DFT-r2SCAN gives Cu on the Cd site (Cu_Cd) in CdCa₂AsSb [Cmc2₁, orthorhombic] (1-in-6 replacement) a lattice constant a of 4.415 Å, a lattice parameter b of 16.31 Å, a cell length c of 7.619 Å, a ⟨d⟩ from the doped site to its 4 NNs of 2.667 Å and a change in cell volume per atom of -1.912 %.
DFT-r2SCAN predicts that S on the P site (S_P) in Ti₂PBi [P6₃/mmc, hexagonal] (1-in-8 replacement) has a lattice constant a of 3.673 Å, a cell length c of 12.84 Å, a ⟨d⟩ from the doped site to its 6 NNs of 2.448 Å and a change in cell volume per atom of -0.277 %.
DFT-r2SCAN predicts that vanadium on the Nb site (site 2 of 2) in Nb₃Ta₂CN₄ [P6̄m2, hexagonal] (1-in-12 replacement) has a lattice constant a of 2.959 Å, a cell length c of 14.30 Å, a ⟨d⟩ from the doped site to its 6 NNs of 2.191 Å and a change in cell volume per atom of -0.934 %.
DFT-r2SCAN predicts that Al₈MgSr₃ [R3m, rhombohedral] has a lattice constant a of 5.740 Å and a cell length c of 28.15 Å.
DFT-PBEsol predicts that Hg substituting for Zn in Ba3Sr3AgZn2 [P31m] (1 in 6) has a lattice constant a of 8.666 Å, a cell length c of 5.242 Å, a ⟨d⟩ from the doped site to its 9 NNs of 3.577 Å and a change in cell volume per atom of 0.396 %.
DFT-HSE06 gives Al₄InN₅ [I4̄, tetragonal] a lattice constant a of 7.072 Å, a cell length c of 4.494 Å, a calculated density of 4.326 g/cc, a mean nearest-neighbour distance of 1.914 Å and a shortest nearest-neighbor distance of 1.887 Å.
DFT-r2SCAN predicts that Sn₄NiCo [R3̄m, rhombohedral] has a lattice constant a of 4.361 Å, a cell length c of 21.42 Å, a calculated density of 8.366 g/cc, a mean nearest-neighbour distance of 2.657 Å and a shortest nearest-neighbor distance of 2.645 Å.
DFT-r2SCAN predicts that Zr on the Ti site (Zr_Ti) (next to 6 Al and 6 Ti) in AlTi [Pmma, orthorhombic] (1-in-16 replacement) has a lattice constant a of 5.837 Å, a lattice parameter b of 3.922 Å, a cell length c of 5.744 Å, a ⟨d⟩ from the doped site to its 12 NNs of 2.892 Å and a change in cell volume per atom of 1.180 %.
DFT-r2SCAN predicts that O on the N site (O_N) (site 1 of 4) in Al₄GaBN₆ [P3, trigonal] (1-in-18 replacement) has a lattice constant a of 5.223 Å, a cell length c of 4.991 Å, an average distance from the dopant atom to the nearest neighboring atom of 1.783 Å and a change in cell volume per atom of 1.352 %.
DFT-r2SCAN predicts that Fe on the Cu site (Fe_Cu) in BiCu₂AgF₈ [I422, tetragonal] (1-in-4 replacement) has a lattice constant a of 5.543 Å, a cell length c of 10.56 Å, a ⟨d⟩ from the doped site to its 4 NNs of 1.952 Å and a change in cell volume per atom of 0.678 %.
DFT-r2SCAN gives Ni on the Ru site (Ni_Ru) in marcasite-type RuN₂ (1-in-8 replacement) a lattice constant a of 4.042 Å, a lattice parameter b of 4.854 Å, a cell length c of 2.722 Å, a ⟨d⟩ from the doped site to its 6 NNs of 2.077 Å and a change in cell volume per atom of -0.838 %.
DFT-r2SCAN predicts that MoRh₂O₆ [P4₂/mnm, tetragonal] has a lattice constant a of 4.609 Å and a cell length c of 9.075 Å. In the lab, it shows a = 4.606, c = 9.063 Å (diffraction).
DFT-r2SCAN predicts that V substituting for Ti (site 1 of 2) in hexagonal BaTiO3 [P63/mmc] (1 in 6) has a lattice constant a of 5.719 Å, a cell length c of 13.89 Å and a change in cell volume per atom of -0.723 %.
DFT-r2SCAN predicts that ZnSiPAs [I212121] has a lattice constant a of 5.471 Å, a lattice parameter b of 5.510 Å and a cell length c of 10.69 Å.
DFT-r2SCAN gives Ta2Ge [I4/mcm] a lattice constant a of 6.191 Å and a cell length c of 5.239 Å.
r²SCAN+D3(BJ) gives S on the Br site (S_Br) in VHfBr₆ [P3̄1m, trigonal] (1-in-18 replacement) a lattice constant a of 6.592 Å, a cell length c of 6.325 Å, a ⟨d⟩ from the doped site to its 2 NNs of 2.334 Å and a change in cell volume per atom of -1.269 %.
DFT-r2SCAN predicts that Ba on the Zr site (Ba_Zr) in Zr₂Si [I4/mcm, tetragonal] (1-in-16 replacement) has a lattice constant a of 6.701 Å, a cell length c of 5.346 Å, a ⟨d⟩ from the doped site to its 15 NNs of 3.335 Å and a change in cell volume per atom of 3.126 %.
DFT-r2SCAN gives ZnPt₇Ca₂P₃ [I4̄m2, tetragonal] a lattice constant a of 4.018 Å and a cell length c of 26.82 Å.
DFT-PBEsol gives Al on the Fe site (Al_Fe) in Ni₅Pd₂Fe [Pbam, orthorhombic] (1-in-4 replacement) a lattice constant a of 5.092 Å, a lattice parameter b of 10.20 Å, a cell length c of 3.601 Å, a ⟨d⟩ from the doped site to its 12 NNs of 2.560 Å and a change in cell volume per atom of 0.289 %.
DFT-r2SCAN predicts that Ga₅CuTe₈ [C2, monoclinic] has a lattice constant a of 8.463 Å, a lattice parameter b of 11.90 Å and a cell length c of 8.463 Å.
r²SCAN+D3(BJ) predicts that Hf3PtS8 [C2/m] has a lattice constant a of 13.38 Å, a lattice parameter b of 3.605 Å and a cell length c of 12.21 Å.
DFT-PBEsol predicts that a film with its surfaces parallel to the (110) planes of GaMg₄Ba₅ (~9 Å slab cut parallel to the {110} planes of the cubic parent structure) has a lattice constant a of 5.858 Å, a lattice parameter b of 21.84 Å, a mean nearest-neighbour distance of 3.528 Å and a height difference Δz between the highest and lowest atoms of 6.139 Å.
DFT-r2SCAN gives TiTlCs₂Cl₆ [R3̄, rhombohedral] (remark: doubtful) a lattice constant a of 7.850 Å and a cell length c of 18.30 Å.
DFT-r2SCAN predicts that Mo on the Bi site (Mo_Bi) in Bi₂Y₃S [P3̄m1, trigonal] (1-in-8 replacement) has a lattice constant a of 4.310 Å, a cell length c of 10.40 Å, a ⟨d⟩ from the doped site to its 6 NNs of 2.830 Å and a change in cell volume per atom of 0.109 %.
DFT-r2SCAN gives Li on the Cu site (Li_Cu) (site 2 of 4) in Cu₄Pd [P4₂/m, tetragonal] (1-in-32 replacement) a lattice constant a of 5.815 Å, a cell length c of 7.252 Å, a ⟨d⟩ from the doped site to its 12 NNs of 2.611 Å and a change in cell volume per atom of -0.029 %.
DFT-r2SCAN gives InZnSc [P6̄2m, hexagonal] a lattice constant a of 7.607 Å, a cell length c of 3.537 Å, a calculated density of 6.328 g/cc, a mean nearest-neighbour distance of 2.805 Å and a shortest nearest-neighbor distance of 2.754 Å.
DFT-r2SCAN predicts that Zn₃Pt₂Sr [P6/mmm, hexagonal] has a lattice constant a of 5.573 Å and a cell length c of 4.090 Å.
DFT-r2SCAN predicts that Ge on the As site (Ge_As) in Ba₂CdAsBi [Cmc2₁, orthorhombic] (1-in-6 replacement) has a lattice constant a of 4.808 Å, a lattice parameter b of 17.72 Å, a cell length c of 8.569 Å, a ⟨d⟩ from the doped site to its 2 NNs of 2.777 Å and a change in cell volume per atom of 0.232 %.
DFT-r2SCAN predicts that Ge substituting for In (site 2 of 6) in In6NP4As [P3m1] (1 in 18) has a lattice constant a of 4.089 Å, a cell length c of 20.11 Å, a ⟨d⟩ from the doped site to its 4 NNs of 2.371 Å and a change in cell volume per atom of -0.630 %.
DFT-r2SCAN gives AlIn₄N₂As₃ [Cm, monoclinic] a lattice constant a of 6.800 Å, a lattice parameter b of 3.927 Å and a cell length c of 16.41 Å.
DFT-r2SCAN predicts that a two-dimensional (2D) nanosheet of Sn₂NbS₆ has a lattice constant a of 6.363 Å and a height difference Δz between the highest and lowest atoms of 2.852 Å.
DFT-r2SCAN predicts that AlNb₄B [P4/mcc, tetragonal] has a lattice constant a of 6.058 Å and a cell length c of 5.085 Å.